Within PBEsol, the hafnium titanium nitride HfTiN$_{2}$ (P4/mmm, No. 123) (1 + 1 superlattice) is found to have a formation energy of -1.86 eV/atom.
Pb$_{2}$SnS$_{2}$Se (I4/mmm, No. 139) was studied in r2SCAN, where its formation energy equals -0.58 eV/atom.
SiSn (P$\bar{6}$m2, No. 187) was studied in GLLB-SC, where its calculated smallest direct gap equals 0.454 eV.
TaW2MoC4 (Pmm2) was studied in r2SCAN, where its bulk modulus equals 365 GPa.
Within r2SCAN, the Ru-Ag compound RuAg (R$\bar{3}$m, No. 166) (remark: without LO-TO splitting) is found to have a highest zone-center phonon of 217 cm-1.
Within SevenNet-0 (machine-learned potential), the tantalum niobium carbide TaNbC$_{2}$ (P$\bar{3}$m1, No. 164) is found to have a volume of 11.9 Å³/atom.
Experimentally, IrO2 (rutile, P42/mnm) at ambient pressure has a resistivity of 28 μΩ cm (single crystal, in the basal plane, 300 K, resistivity) and a resistivity of 49 μΩ cm (single crystal, along c, 300 K, resistivity). Within PBEsol, rutile-type IrO$_{2}$ (at 3 GPa) is found to have a resistivity from phonons at 300 K (in the basal plane) of 6.728 μΩ cm, a resistivity from phonons at 300 K (along c) of 10.98 μΩ cm, an electron-phonon coupling constant λ of 0.155 and an electrons' mean free path at 300 K of 16.72 nm.
the Li-Ru-In compound LiRuIn$_{2}$ (Fm$\bar{3}$m, No. 225) was studied in r2SCAN, where its density of states within about 0.2 eV of the Fermi level equals 0.472 states/eV per atom and its mean Fermi velocity equals 6.772 10⁵ m/s.